Computed values

We ran hybrid DFT (HSE06) on GeSb2Te4 (space group R3m) (remark: doubtful: the step to a band edge, which was taken from another method's bands, may not hold here) and found that its calculated energy gap is 0.32 eV.
When NbSn3Se8 (space group Cmmm) (at a pressure of 1 GPa) is calculated with DFT-PBE (remark: doubtful: the cells may differ in a second way, such as a distortion that only some of them made, so their differences needn't come from the stated change), the electronic density of states near the Fermi level (within about 0.4 eV) is 0.565 states/eV per atom.
When VHf2NbO8 (space group Cmm2) is calculated with DFT (r2SCAN), the calculated energy gap is 0.59 eV.
When In5AlP4As2 (space group Cm) (+3% equibiaxial strain in (001)) is calculated with HSE06@PBE, the calculated energy gap is 0.65 eV.
When In3AlN2Sb2 (space group Cmm2) is calculated with DFT-PBE, the V/N is 22.8 Å^3/atom.
We ran HSE03 on HfSi2C3 (space group P63mc) (cell parameters taken from TiSi2C3) and found that its calculated energy gap is 1.47 eV.
When monoclinic Ga2Se3 (-1.5% equibiaxial strain in (001)) is calculated with DFT-PBEsol, the strain energy is 3.313 meV per atom and the avg. in-plane stress (+ = tension) is -1.320 GPa.
We ran LDA (VWN) on Y2Pd2Pb (space group P4/mbm) and found that its electronic density of states near the Fermi level (within about 0.2 eV) is 0.558 states/eV per atom.
When CoCu2In (space group P4mm) is calculated with DFT-PBEsol, the electronic density of states near the Fermi level (within about 0.2 eV) is 0.708 states/eV per atom, the average vF is 3.343 10⁵ m/s, the DOS spin polarization near EF is -24.01 % and the maximum local spin moment is 0.598 Bohr magnetons.
We ran revPBE on Al3PAs2 (space group P63mc) (remark: doubtful: it includes the strain energy of another functional's geometry) and found that its E_f is -0.52 eV atom⁻¹.
We ran PW91 on HfNb5N6 (space group R32) and found that its calculated energy gap is 0.00 eV.
When InGa2AlO6 (space group Cm) is calculated with DFT-PBE (remark: doubtful: it includes the strain energy of another functional's geometry), the E_f is -2.02 eV atom⁻¹.
When RuPtNi2Ge4 (space group Pm) is calculated with LAK, the calculated energy gap is 0.00 eV.
When demicheleite-(Br) (BiSBr) (+1% equibiaxial strain in (010)) is calculated with PET-MAD-S 1.6+D3(BJ) (machine-learned potential), the V/N is 27.9 Å^3/atom. Measurements on unstrained BiSBr (Pnma) find a volume of 26.00 Å³/atom (diffraction).
We ran PBEsol0 on SnC2O6 (space group C222) and found that its calculated energy gap is 4.72 eV.
We ran DFT-PBEsol on TaW4Mo3 (space group Cmmm) (+2% uniaxial strain along [010]) and found that its V/N is 15.9 Å^3/atom.